Calculated properties

TaTiPtSe6 (Cm, No. 8) (at 2 GPa) was studied in r²SCAN+rVV10, where its atomic volume equals 21.4 A^3/atom.
W3MoMn8 (P3m1, No. 156) was studied in DFT-PBEsol, where its atomic volume equals 12.0 A^3/atom.
Pb6SSeTe4 (Cm, No. 8) was studied in PET-MAD-S 1.6 (machine-learned potential), where its atomic volume equals 32.9 A^3/atom.
Na6H2ClF3 (Cm) was studied in DFT-HSE06, where its atomic volume equals 14.7 A^3/atom.
Fe4RhGa5 (P4/mmm, No. 123) was studied in DFT-PBEsol, where its atomic volume equals 12.0 A^3/atom.
Within DFT-r2SCAN, Ga2In2P3As (Cc, No. 9) is found to have an atomic volume of 23.5 A^3/atom.
SiO2 (P1) was studied in BKS (force field), where its atomic volume equals 17.6 A^3/atom. Measurements on it find a volume of 14.74 Å³/atom (diffraction).
lithium tetraselenophosphate (Pmn2_1, No. 31) was studied in PET-MAD-S 1.6+D3(BJ) (machine-learned potential), where its atomic volume equals 22.4 A^3/atom.